Formula, Space group, System, Method, Remark, CBM effective mass [m_0], measured
cubic strontium titanium trioxide, -, -0.75% biaxial strain in the (001) plane, DFT-r2SCAN, -, 0.60, "SrTiO3 (Pm-3m): electron mass = 1.5 mₑ (a cyclotron mass, at a low temperature, by quantum oscillations, on electron-doped single crystals)"
InLu3N4, "I4/mmm, #139", -, DFT-PBE, -, 0.23, -
Ta2O5 (ditantalum pentoxide), "Pbam, #55", -, DFT-r2SCAN, -, 0.69, -
Al2GaN4Sc, "Cm, #8", at 2.5 GPa, DFT-PBE, -, 0.29, -
MgPbZr2S6, Pmm2, -, DFT-r2SCAN, doubtful, 0.78, -
w-aluminium nitride, -, -1% uniaxial strain along [0001], GLLB-SC, -, 0.32, -
GeN8Si3Sn2, "Pm, #6", -2% biaxial strain in the (001) plane, DFT-PBEsol, -, 0.35, -
Ag2PbO2, C2/c, -, WC, -, 0.44, -